{"compound": "Cd₄GeSiO₈", "space_group": "P2/m, monoclinic", "method": "GW (G0W0@PBE)", "calculated minimum direct band gap [eV]": 1.840}
{"compound": "Sr2BiSbO6", "space_group": "R-3", "system": "at 4 GPa", "method": "DFT-r2SCAN", "mean atomic volume [Å³/atom]": 14.4}
{"compound": "Hf₃Zr₂N₄", "space_group": "C2/m, monoclinic", "system": "at 2.5 gigapascals", "method": "DFT-r2SCAN", "calculated band-gap energy [eV]": 0.00}
{"compound": "BaTiAs₂", "space_group": "P6₃/mmc, hexagonal", "system": "in the BaHfAs₂ lattice", "method": "DFT-r2SCAN", "average DOS within approximately ±0.2 eV of the Fermi level [states/eV per atom]": 0.247}
{"compound": "ScCoF₆", "space_group": "R3̄, rhombohedral", "method": "DFT-r2SCAN", "density [g/cm3]": 3.428, "mean NN distance [Å]": 1.921, "lattice parameter along the a axis [Å]": 5.167, "lattice constant c [Å]": 13.69, "mean Sc-site bond distance (CN = 6) [Å]": 2.024}
{"compound": "Mg₃RuAu₂", "space_group": "P4/mmm, tetragonal", "method": "PET-OMat-S (machine-learned potential)", "isotropic shear modulus μ (Hill approximation) [GPa]": 34.45, "Young's modulus (Voigt–Reuss–Hill average) [GPa]": 91.77, "C11 [GPa]": 109.7, "C12 [GPa]": 86.01, "C13 [GPa]": 72.75, "C33 [GPa]": 136.5}
{"compound": "NaLiZnO₂", "space_group": "P3m1, trigonal", "method": "DFT (LDA)", "CBM effective mass [mₑ]": 0.29}
{"compound": "CaLaNi₄As₄", "space_group": "P4/mmm, tetragonal", "method": "DFT-r2SCAN", "average DOS within approximately ±0.2 eV of the Fermi level [states/eV per atom]": 0.521, "isotropic shear modulus μ (Hill approximation) [GPa]": 43.07, "Young's modulus (Voigt–Reuss–Hill average) [GPa]": 112.6, "C11 [GPa]": 194.2, "C12 [GPa]": 39.77, "C13 [GPa]": 79.67}
{"compound": "TaTi₄S₆Se₄", "space_group": "P3m1, trigonal", "system": "in the TaSn₄S₆Se₄ lattice", "method": "LAK", "average DOS within approximately ±0.4 eV of the Fermi level [states/eV per atom]": 0.504}
{"compound": "Ruddlesden–Popper bilayer strontium ruthenate", "space_group": "I4/mmm, tetragonal", "system": "under biaxial strain of +1% in the (110) plane", "method": "DFT-PBEsol", "calculated band-gap energy [eV]": 0.00}
{"compound": "molybdenum hexafluoride (MoF₆)", "space_group": "P3̄1m, trigonal", "method": "HSE06+D3(BJ)", "calculated band-gap energy [eV]": 5.78}
{"compound": "HgMg₃S₄", "space_group": "R3m, rhombohedral", "method": "DFT-PBEsol", "Debye characteristic temperature from elastic data [K]": 257.1}
{"compound": "GaAsO₃", "space_group": "R3m, rhombohedral", "method": "MACE-MPA-0 (machine-learned potential)", "mean atomic volume [Å³/atom]": 13.3}
{"compound": "strontium zinc oxide (SrZnO₂)", "space_group": "P4/mmm, tetragonal", "method": "v2-sregTM", "calculated band-gap energy [eV]": 0.00, "experiment": "SrZnO2 (Pnma): band gap 3.95 eV (nanostructure, optical absorption edge)"}
{"compound": "AuGaS₂", "space_group": "I4̄2d, tetragonal", "system": "in the AgGaS₂ lattice", "method": "DFT-r2SCAN", "CBM effective mass [mₑ]": 0.07}
{"compound": "CsBiH", "space_group": "C2/m, monoclinic", "method": "TASK", "CBM effective mass [mₑ]": 0.70}